DFT results

Task: estimate the HSE03 result for Ba2MnO3 (C2/c) (remark: not the ground state).
Answer: largest spin moment on one atom 3.912 μB

Q: What does PBE+D3 give for a Te_{I} center (site 1 of 2) in 4H-CdI2 (1 out of 16)?
A: The largest spin moment on one atom is 0.488 μB.

Q: What does DFT-PBE give for a sheet of Ni2Cl3Br (C2/m) (2 layers)?
A: The largest spin moment on one atom is 1.474 μB.

Q: What does DFT-PBE give for a (110)-oriented surface of FePd3 (Pmmm, #47) (4.5 Å thick) (remark: doubtful: differences from other cells or methods may come from unequal k-meshes, smearings or other settings)?
A: The largest spin moment on one atom is 3.259 μB.

Task: estimate the DFT-PBE result for a neutral Hf vacancy (site 2 of 2) in Hf3ZrO8 (P2/m) (24-atom cell) (remark: doubtful).
Answer: largest spin moment on one atom 0.624 μB

Q: What does DFT-PBEsol give for TiNbCo4 (F-43m, #216) (remark: doubtful)?
A: The largest spin moment on one atom is 0.334 μB.

Task: estimate the DFT (r2SCAN) result for CdMnSe2 (Cm, #8).
Answer: largest spin moment on one atom 4.305 μB

Q: What does DFT-PBE give for Na3Cr3GeO8 (P2/m)?
A: The largest spin moment on one atom is 3.018 μB.

Task: estimate the DFT-PBE result for a (001)-oriented surface of Na2LiNi3O6 (P-1, #2) (18.6 Å thick).
Answer: largest spin moment on one atom 0.816 μB

Task: estimate the revPBE+D3(BJ) result for a neutral Ga-on-Se antisite in a sheet of GaSe (36-atom cell).
Answer: largest spin moment on one atom 0.279 μB

Q: What does DFT (r2SCAN) give for Hf2TiVO8 (Cm)?
A: The largest spin moment on one atom is 1.012 μB and the energy of mixing from Ti3VO8 and Hf3VO8 in the Cm structure is 20.00 meV/atom.

Q: What does DFT (r2SCAN) give for a (110)-oriented surface of Rb2NaCoF6 (Fm-3m, #225) (6.1 Å thick)?
A: The largest spin moment on one atom is 3.219 μB.

Q: What does hybrid DFT (HSE06) give for a sheet of VSe2 (remark: doubtful)?
A: The largest spin moment on one atom is 1.382 μB.

Q: What does DFT-PBEsol give for Mg3NiO4 (Pm-3m, #221) (remark: not the ground state; doubtful)?
A: The largest spin moment on one atom is 0.311 μB.

Q: What does PBEsol+U give for a (001)-oriented surface of rutile MnF2 (P42/mnm, #136) (9.9 Å thick) (remark: not the ground state)?
A: The largest spin moment on one atom is 4.765 μB.

Task: estimate the DFT-PBE result for LiCrAsBr (P3m1).
Answer: largest spin moment on one atom 2.895 μB

Q: What does DFT-PBEsol give for a C_{N} center (site 2 of 4) in Si2GeN4 (P21/m, #11) (1 out of 16)?
A: The largest spin moment on one atom is 0.342 μB.

Q: What does DFT (r2SCAN) give for a V_{Ga}^× center in a sheet of InGaSe2 (48-site supercell)?
A: The largest spin moment on one atom is 0.097 μB.

Q: What does PBE+U give for a (001)-oriented surface of rutile-type VF2 (6.6 Å thick)?
A: The largest spin moment on one atom is 2.670 μB.

Q: What does DFT-PBE give for calcite-type CoCO3?
A: The largest spin moment on one atom is 2.488 μB.

Q: What does PBEsol+U give for a (001) film of CaGe (approximately 8 Å thick, with Gd on the outermost Ca sites)?
A: The largest spin moment on one atom is 6.977 μB.

Task: estimate the DFT-PBEsol result for a V_{Ge}^× center (site 1 of 2) in SnGe3O8 (Cmmm, #65) (24-site supercell) (remark: doubtful).
Answer: largest spin moment on one atom 0.348 μB

Q: What does DFT (r2SCAN) give for a (110)-oriented surface of MoCoSi (F-43m, #216) (7.8 Å thick)?
A: The largest spin moment on one atom is 0.000 μB.

Task: estimate the DFT-PBEsol result for pyrochlore Nd2Zr2O7.
Answer: largest spin moment on one atom 2.834 μB
When it is measured, the ordered moment is 1.26 μB (cubic pyrochlore, for Nd, 0.1 K, neutron diffraction).

Q: What does DFT (r2SCAN) give for a N_{O} center (next to 2 Mg) in Mg2CdZnS2O2 (Pm, #6) (12.5% N doping) (remark: doubtful)?
A: The largest spin moment on one atom is 0.535 μB.

Q: What does DFT (r2SCAN) give for a sheet of GeCrTe3?
A: The largest spin moment on one atom is 3.327 μB.

Task: estimate the DFT-PBEsol result for a N_{O} center (site 2 of 6) in HfZr3O8 (Amm2, #38) (12.5% N doping) (remark: doubtful).
Answer: largest spin moment on one atom 0.500 μB

Q: What does optB88-vdW give for Ca2Ti2MnO8 (C2/m)?
A: The largest spin moment on one atom is 2.680 μB.

Task: estimate the WC result for Co3Sn2S2 (R-3m, #166).
Answer: largest spin moment on one atom 0.353 μB
Experimentally, it has an ordered moment of 0.3 μB (rhombohedral shandite, for Co, earlier transport measurements as cited).

Task: estimate the HSEsol result for MnTe2 (Pa-3, #205).
Answer: largest spin moment on one atom 4.181 μB
Experimentally, it has an ordered moment of 5 μB (pyrite, for Mn).

Task: estimate the vdW-DF2 result for a sheet of CrBr3.
Answer: largest spin moment on one atom 2.858 μB

Task: estimate the DFT-PBE result for a V_{Si}^× center (site 2 of 3) in Ge3Si3N8 (Pm, #6) (28-site supercell).
Answer: largest spin moment on one atom 0.981 μB